Simulation summary

ZrTaSi2 [Amm2], on the lattice of TiTaSi2 | PBE | mean distance to the nearest neighbour 2.658 Å | mean distance from the Zr site to its 12 nearest neighbours 2.837 Å
TiPdSi2 [P21/m, monoclinic], under biaxial strain of +1.2% in the (100) plane | LDA | density of states within about 0.2 eV of the Fermi level 0.338 states/eV per atom | energy relative to the unstrained cell 2.374 meV/atom | mean in-plane stress, positive in tension 2.176 GPa
Nb2CoCu [P4/mmm, tetragonal] | PBE | net magnetic moment 0.43 μB/atom
ScGaN2 [P4/mmm, tetragonal] | PBEsol | shear modulus (Hill average) 142.5 GPa | Young's modulus (Hill average) 348.1 GPa | elastic constant C11 430.7 GPa | elastic constant C12 69.14 GPa | elastic constant C13 132.7 GPa | elastic constant C33 342.6 GPa
beta-quartz silicon dioxide, under biaxial strain of -1.6% in the (0001) plane | r²SCAN+rVV10 (remark: doubtful) | hole mass (harmonic mean over directions) 2.207 m_e
CrPS3 [C2/m, monoclinic] | LDA (remark: doubtful: it includes the strain energy of another functional's geometry) | formation energy -0.46 eV/atom
MoReP2 [P-3m1, trigonal] | PBE | formation energy -0.34 eV/atom
double perovskite Ba2MnMoO6 [Fm-3m, cubic] | PET-OMat-S (machine-learned potential) | volume 14.2 Å³/atom; vs experiment: volume = 13.62 Å³/atom (diffraction)
cubic PbVO3 [Pm-3m, cubic], ferromagnetic | revPBE | net magnetic moment 0.09 μB/atom
KNaI2 [R-3m], +1.5% biaxial strain in the (0001) plane | PBEsol | strain normal to the (0001) plane -1.537 %
Na2AuP [Cmcm, orthorhombic], under uniaxial strain of -0.5% in the [001] direction | PBE | lowest optical phonon at the zone centre (negative if imaginary) 34.72 cm⁻¹
MnCoNi6 [P4/mmm, tetragonal] | PW91 (remark: doubtful: it includes the strain energy of another functional's geometry) | formation energy -0.03 eV/atom
BP [P-6m2] | PBE | volume 10.4 Å³/atom; vs experiment: BP (F-43m): volume = 11.77 Å³/atom (diffraction)
Zn4GeSi3N8 [P-4, tetragonal], under biaxial strain of +1.6% in the (110) plane | r2SCAN | theoretical band gap 3.20 eV
B2NAs [P3m1, trigonal] | r2SCAN | formation energy 0.10 eV/atom
sphalerite zinc telluride, under biaxial strain of +1% in the (001) plane | bond-order (force field) | volume 27.6 Å³/atom; vs experiment: unstrained ZnTe (F-43m): volume = 28.08 Å³/atom (diffraction)
KLaHfTiO6 [F-43m, cubic] | PBEsol | volume 12.6 Å³/atom
Ni3Zn [Pm-3m, cubic] | optB88-vdW | volume 11.4 Å³/atom
Nb2CN [Imm2, orthorhombic], under biaxial strain of +0.5% in the (001) plane | SevenNet-0 (machine-learned potential) | volume 11.6 Å³/atom
FeIr3Sn4 [R3, rhombohedral], +2.4% (0001) biaxial strain, out-of-plane dimension fixed | MACE-MPA-0 (machine-learned potential) (remark: not the ground state) | energy relative to the unstrained cell 13.61 meV/atom | mean in-plane stress, positive in tension 4.897 GPa
PdNiSi [F-43m, cubic] | r2SCAN | formation energy -0.14 eV/atom
SiC [Cm] | PBE | shortest distance from C to its first shell of neighbours 1.537 Å | longest distance from C to its first shell of neighbours 1.655 Å
WMo2Pt6 [C2/m, monoclinic], under uniaxial strain of -0.8% in the [001] direction | PBEsol | lattice constant a 9.161 Å | lattice constant b 2.754 Å | lattice constant c 11.32 Å | density 19.22 g/cm³ | mean distance to the nearest neighbour 2.709 Å | shortest distance from Pt to its first shell of neighbours 2.694 Å
MnZnO2 [P1] | PBE | lattice constant a 3.253 Å | lattice constant b 5.801 Å | lattice constant c 6.223 Å | density 4.992 g/cm³ | mean distance to the nearest neighbour 2.004 Å
HfZrRe2Si2 [Amm2, orthorhombic], under uniaxial strain of -2.25% in the [100] direction | PBE | volume 15.9 Å³/atom
t-zirconium oxide, under biaxial strain of +1% in the (001) plane | rigid-ion Morse (force field) (remark: doubtful) | volume 11.2 Å³/atom; vs experiment: unstrained ZrO2 (P42/nmc): volume = 11.16 Å³/atom (diffraction)
GeSi2O6 [C2, monoclinic] | HSE06@PBE | theoretical band gap 6.69 eV
tin(IV) sulfide, 2D sheet | HSE06@PBE | theoretical band gap 2.37 eV
MgZnW2O8 [P2], -0.5% uniaxial strain along [001] | PBEsol | mean electron effective mass 1.67 m_e
Ag2TaSbO6 [R-3, rhombohedral] | SevenNet-l3i5 (machine-learned potential) | elastic constant C44 80.18 GPa | Poisson's ratio (Hill average) 0.316 | longitudinal speed of sound in a polycrystal 5.787 km/s | transverse speed of sound in a polycrystal 3.004 km/s | elastic Debye temperature 433.4 K
Al5P4As [Imm2], -3% uniaxial strain along [100], other dimensions held | PBE+D3(BJ) | theoretical band gap 1.12 eV
CePd2Ga2 [P4/nmm, tetragonal], +1.5% (110) biaxial strain, out-of-plane dimension fixed | PET-OMat-S (machine-learned potential) | energy relative to the unstrained cell 5.071 meV/atom | mean in-plane stress, positive in tension 2.679 GPa